Task: estimate the PET-MAD-S 1.6 (machine-learned potential) result for Rb2MgCaF6 (space group Fm-3m).
Answer: formation energy -3.67 eV/atom

Q: What does PBEsol give for Ta4FeCu3 (space group P4/mmm)?
A: The volume is 14.4 Å³/atom.

Q: What does r2SCAN give for CaSn2Se3 (space group P-3m1)?
A: The formation energy is -1.01 eV/atom.

Task: estimate the PBEsol+DMFT result for MgTaRuIr (space group F-43m).
Answer: largest lasting moment of a d shell in the paramagnet 0.050 μB, largest instantaneous moment of a d shell 1.406 μB and mass enhancement of the quasiparticles 1.058

Q: What does r2SCAN give for ScAgV2O7 (space group C2) (-2.4% strain applied along the [100] axis)?
A: The energy relative to the unstrained cell is 2.284 meV/atom and the uniaxial stress, positive in tension is -2.058 GPa.

Task: estimate the PET-OMAD-S (machine-learned potential) result for Pb4Ga4GeS12 (space group P-421c).
Answer: volume 23.0 Å³/atom
In the lab, Pb4Ga4GeS12 (P-421c) shows a volume of 23.43 Å³/atom (293 K, diffraction).

Task: estimate the HSE06 result for Hf3MoS5Te3 (space group P3m1).
Answer: computed band gap 0.00 eV

Q: What does r2SCAN give for Ta2Nb2Ru5Co (space group C2/m)?
A: The density is 12.29 g/cm³ and the mean distance to the nearest neighbour is 2.602 Å.

Q: What does vdW-DF-cx give for ZrMoSi (space group Pnma) (biaxial ε_∥ = +1.5%, (001) plane)?
A: The density of states within about 0.4 eV of the Fermi level is 0.490 states/eV per atom.

Task: estimate the r2SCAN result for Sc3TiO (space group Pm-3m) (on the lattice of Sc3SnO).
Answer: mean distance to the nearest neighbour 2.401 Å and mean distance from the Ti site to its 12 nearest neighbours 3.135 Å

Q: What does r2SCAN give for Mo2GaC MAX phase (-2.4% strain applied along the [0001] axis)?
A: The mean transverse strain is 1.087 %.

Q: What does HSE06 give for GeBi2Te4 (space group R-3m) (+2% biaxial (10-10) strain at constant perpendicular cell length)?
A: The electron effective mass is 0.13 m_e.